First-principles data

| Crystal | Space group | System | Functional | Remark | Result | measured |
|---|---|---|---|---|---|---|
| CrMnCo4Al2 | R-3m | - | PBEsol+DMFT | - | largest local d moment surviving at long times in the paramagnet 3.281 Bohr magnetons; maximum short-time (τ = 0) d-shell moment 3.493 Bohr magnetons | - |
| MnRhNiZn | Pmmm | - | PBEsol | - | lowest zone-center optical phonon frequency (negative if imaginary) 97.84 cm⁻¹ | - |
| Sr2SnBr8 | C2/m | - | LDA | doubtful: it includes the strain energy of another functional's geometry | heat of formation -1.69 eV atom⁻¹ | - |
| RbCrSe2O8 | P-3 | - | CHGNet 0.3.0 (machine-learned potential) | - | Voigt–Reuss–Hill shear modulus 13.09 GPa; Young's modulus (Voigt–Reuss–Hill average) 32.87 GPa; single-crystal elastic constant C11 49.98 GPa; single-crystal elastic constant C12 17.37 GPa; single-crystal elastic constant C13 13.65 GPa; single-crystal elastic constant C33 25.13 GPa | - |
| WC-type tantalum nitride | - | +2.25% shear deformation between [1-100] and [11-20] | r2SCAN | - | mean nearest-neighbour distance 2.215 Å; smallest first-neighbour distance of tantalum 2.215 Å; longest Ta–neighbour distance in the first coordination sphere 2.237 Å | - |
| ordered Ge0.875Si0.125 | P-4m2 | - | r2SCAN | without LO-TO splitting | maximum zone-center phonon frequency (no LO-TO splitting) 400 cm⁻¹ | - |
| Pb2CdSnSe2S2 | Pm | -0.8% isotropic strain within the (100) plane | SOGGA11 | - | mean atomic volume 24.8 Å^3/atom | - |
| Mg3La3Pt2Ag | P-62m | - | r2SCAN | - | heat of formation -0.75 eV atom⁻¹ | - |
| tetragonal scheelite BiVO4 | I41/a | -3% uniaxial strain along [001] | PBEsol | - | hole effective mass mh* harmonically averaged over directions 1.068 m0; strain energy 4.537 meV atom⁻¹; σ (uniaxial, tension positive) -3.873 GPa | - |
| PtAg | R-3m | -0.5% isotropic strain within the (0001) plane | EAM (force field) | - | strain energy 0.765 meV atom⁻¹; mean in-plane normal stress in the tension-positive convention -1.583 GPa | - |
| CS2 | R-3c | at 1 GPa | PBEsol+D3(BJ) | - | calculated smallest direct gap 3.003 eV | - |
| HfFe6Ge4Si2 | P6/mmm | - | PET-OMat-S (machine-learned potential) | - | Voigt–Reuss–Hill shear modulus 74.09 GPa; Young's modulus (Voigt–Reuss–Hill average) 188.5 GPa; Voigt-Reuss-Hill Poisson ratio ν_VRH 0.272; longitudinal wave speed cL in a polycrystal 5.305 km/s; transverse acoustic velocity vT in polycrystalline form 2.969 km/s; Debye temperature derived from elastic moduli 417.7 K | - |
| ordered Ta0.5Nb0.5Al3 | P4/mmm | - | PBEsol | - | calculated VBM–CBM gap 0.00 eV | - |
| Na2CdGeO4 | I-4 | - | PBEsol | - | bulk modulus B0 67 GPa | - |
| CdMoF6 | R-3 | +0.8% isotropic strain within the (0001) plane | PET-OMat-S (machine-learned potential) | doubtful: it relaxed to a cell whose proportions differ from the given one's by over 8% | mean atomic volume 17.1 Å^3/atom | - |
| In4Te2SeS | R3m | - | PET-OMat-S+D3(BJ) (machine-learned potential) | - | heat of formation -0.38 eV atom⁻¹ | - |
| hafnium diselenide (HfSe2) | R-3m | - | HSE06+D3 | doubtful: two programs disagree under rev-vdW-DF2 | calculated VBM–CBM gap 1.11 eV | HfSe2 (P-3m1): band gap 1.0 eV (295 K, scanning tunnelling spectroscopy) |
| CuAgAsO3 | Pc | - | PBEsol | - | mass per unit volume 6.593 g/cm3; mean nearest-neighbour distance 1.888 Å; a-axis length 5.854 Å; cell length b 5.899 Å; unit-cell edge length c 9.749 Å; β (conventional cell) 118.3 degrees | - |
| NbCo2 | P6_3/mmc | uniaxial strain ε = -1.5% along [0001] | PBEsol | - | N(E) within ~0.4 eV of EF 1.429 states/eV per atom; DOS spin polarization near EF -6.57 %; maximum site-projected spin moment 0.698 Bohr magnetons; strain energy 2.760 meV atom⁻¹; σ (uniaxial, tension positive) -5.258 GPa | - |
| Li3Y3Pd2PtSi3 | Imm2 | - | PET-OMAD-S (machine-learned potential) | - | bulk modulus B0 101 GPa | - |
| ordered Sc0.6Al0.4N | I-4m2 | constrained to the Sc3Ga2N5 lattice | B3PW91 | - | calculated VBM–CBM gap 3.60 eV | - |
| PdAu4Ag | F-43m | - | r2SCAN | - | mean atomic volume 18.5 Å^3/atom | - |
| γ′-TiCo3 | - | -3% isotropic strain within the (110) plane | MVS | doubtful | N(E) within ~0.2 eV of EF 0.898 states/eV per atom; mean carrier speed at the Fermi energy 2.713 10⁵ m/s; DOS spin polarization near EF -90.55 %; maximum site-projected spin moment 1.243 Bohr magnetons | - |
| Zr4CoSi4 | C2/m | - | r2SCAN | - | mean atomic volume 16.6 Å^3/atom | - |
| Y2Zr2BiSb | Cmcm | - | SevenNet-0 (machine-learned potential) | - | heat of formation -0.69 eV atom⁻¹ | - |
| TaNi | Pm-3m | - | HSE06 | - | heat of formation 0.01 eV atom⁻¹ | - |
| CsCl-type cobalt monosilicide | Pm-3m | - | LDA | - | N(E) within ~0.2 eV of EF 0.977 states/eV per atom; mean carrier speed at the Fermi energy 2.539 10⁵ m/s; DOS spin polarization near EF -40.69 %; maximum site-projected spin moment 0.335 Bohr magnetons | - |
| ReSnS2Se2 | P-3m1 | - | HSE06 | doubtful: it includes the strain energy of another functional's geometry | heat of formation -0.22 eV atom⁻¹ | - |
| TiNbAlC | P-3m1 | - | r2SCAN | - | heat of formation -0.73 eV atom⁻¹ | - |
| cesium hexafluoroaluminate (Cs3AlF6) | I4/mmm | - | r2SCAN | - | mass per unit volume 4.463 g/cm3; mean nearest-neighbour distance 2.160 Å; a-axis length 6.322 Å; unit-cell edge length c 10.05 Å; ⟨d⟩ from the Al site to its 6 NNs 1.827 Å | - |
| ordered CrS1.5Se0.5 | P3m1 | - | r2SCAN+rVV10 | - | heat of formation -0.63 eV atom⁻¹ | - |
| CrAu3 | Pm-3m | +2% biaxial (001) strain at constant perpendicular cell length | PBEsol | - | total magnetic moment per atom 1.12 μ_B/atom | - |